formula	symmetry	system	observed	functional	remark	result
ordered Zr0.5Ti0.5O2	Pmma	biaxial ε∥ = -1.5%, (001) plane	-	DFT (r2SCAN)	-	volume 12.7 Å³/atom
B2 C3 Gd2 Ho2	Pbam	-	-	PBE+U	-	volume 17.1 Å³/atom
A15 Mo3Ge	-	-	-	PET-OMat-S (machine-learned potential)	-	bulk modulus 227 GPa
ordered Ge0.5Sn0.5O2	Cmmm	-	-	SevenNet-0 (machine-learned potential)	-	volume 11.1 Å³/atom
Al1 C1 Mo4 P2	P-3m1	-	-	DFT (PBE)	without LO-TO splitting	highest zone-center phonon frequency 565 cm-1
K1 Li1 Te1	P4/nmm	+3% biaxial strain in (001), no Poisson relaxation	-	rev-vdW-DF2	-	energy relative to the unstrained cell 8.195 meV/atom; mean in-plane stress, positive in tension 1.389 GPa
N3 O4 Sc3 Si2	I-4m2	-	-	DFT (r2SCAN)	-	mean electron effective mass 0.72 m_e
Mg1 O3 Zn2	Cmc2_1	ordering with Cmc21 symmetry, 56% of pairs unlike	Mg1 O3 Zn2 (alloy, P63mc): band gap 3.99 eV (film, optical transmission)	HSE06@PBE	-	theoretical band gap 3.36 eV
cubic perovskite calcium stannate	Pm-3m	under 10 GPa pressure	CaSnO3 (Pm-3m) at ambient pressure: volume 10.97 Å³/atom (diffraction)	DFT (PBEsol)	-	volume 12.3 Å³/atom
Co1 Sc1 Si1	Pnma	-	-	DFT (PBEsol)	-	theoretical band gap 0.00 eV
As5 Ga6 P1	P3m1	biaxial ε∥ = -1.2%, (10-10) plane	-	PET-OMAD-S+D3(BJ) (machine-learned potential)	-	energy relative to the unstrained cell 2.840 meV/atom; mean in-plane stress, positive in tension -1.794 GPa
cubic perovskite BaNbO3	Pm-3m	-	-	MACE-MPA-0 (machine-learned potential)	-	formation energy -2.91 eV/atom
O8 Sn3 Zn2	P6_3mc	biaxial ε∥ = -1%, (0001) plane	-	rigid-ion Morse (force field)	-	volume 11.9 Å³/atom
Ag2 Hf1 S6 W1	R3	-	-	DFT (PBE)	-	volume 20.6 Å³/atom
Ag1 Cl5 Li4	R-3m	-	-	r2SCAN+D3(BJ)	doubtful: it includes the strain energy of another functional's geometry	formation energy -1.83 eV/atom
Ga1 Pd2 Rh1 V2	P-3m1	-	-	DFT (PBE)	-	largest spin moment on one atom 0.840 μB
ordered Si0.5Sn0.5	Cm	-	-	DFT (PBE)	-	volume 22.1 Å³/atom
Cr1 Fe3 In2 O9	Ama2	-	-	PBE+U	-	lattice constant a 12.22 Å; lattice constant b 5.772 Å; lattice constant c 10.01 Å
C2 Ni3 Ru3 Sc2	P-4m2	biaxial ε∥ = -1%, (001) plane	-	DFT (r2SCAN)	-	volume 12.2 Å³/atom
O1 Se3 W2	-	nanosheet	-	DFT (PBEsol)	-	mean electron effective mass 0.76 m_e
Al1 B1 N2	P3m1	under 10 GPa pressure	-	GW (G0W0@PBE)	-	theoretical band gap 5.36 eV
CsCl-type ErZn	-	-2% axial strain in the [110] direction	-	DFT (PBEsol)	-	density 9.064 g/cm³; mean distance to the nearest neighbour 3.007 Å; shortest distance from Er to its first shell of neighbours 3.007 Å; longest distance from Er to its first shell of neighbours 3.044 Å; mean transverse strain 0.448 %
LuGa3	Pm-3m	+1.5% uniaxial strain along [111]	unstrained LuGa3 (Pm-3m): volume 18.11 Å³/atom (diffraction)	BLYP	-	volume 20.4 Å³/atom
K2 O6 Ta1 V1	P4/mmm	constrained to the K2TaNbO6 lattice	-	DFT (PBE)	-	mean distance to the nearest neighbour 2.145 Å; mean distance from the V site to its 6 nearest neighbours 1.990 Å
tin antimonide	P6/mmm	-	SnSb (phase not stated): band gap 0 eV (a metal, no gap)	r2SCAN+SOC	-	theoretical band gap 0.00 eV
ordered GaP0.5As0.5	P3m1	biaxial ε∥ = +2.4%, (0001) plane	-	DFT (PBEsol)	-	strain normal to the (0001) plane -0.849 %
Co1 O3 Sc1	P4mm	under 3 GPa pressure	-	MACE-MPA-0 (machine-learned potential)	-	volume 12.1 Å³/atom
Au1 Bi4	Ccce	-	-	LDA (VWN)	doubtful	density of states within about 0.2 eV of the Fermi level 0.376 states/eV per atom
bcc antimony	-	-	-	DFT-LDA	doubtful	density of states within about 0.4 eV of the Fermi level 0.609 states/eV per atom
ScAsSe2Te	R3m	-	-	PET-OMat-S+D3(BJ) (machine-learned potential)	-	volume 24.0 Å³/atom
MoSnSe4	P2/m	-	-	rev-vdW-DF2	-	volume 23.5 Å³/atom
hawleyite (cadmium sulfide)	-	biaxial ε∥ = +0.75%, (110) plane	unstrained CdS (hawleyite, F-43m): refractive index 2.5 (at 589 nm); unstrained CdS (zincblende, F-43m): electronic permittivity 5.27	DFT (PBEsol)	doubtful	mean electronic relative permittivity 6.503; long-wavelength refractive index (mean over directions) 2.550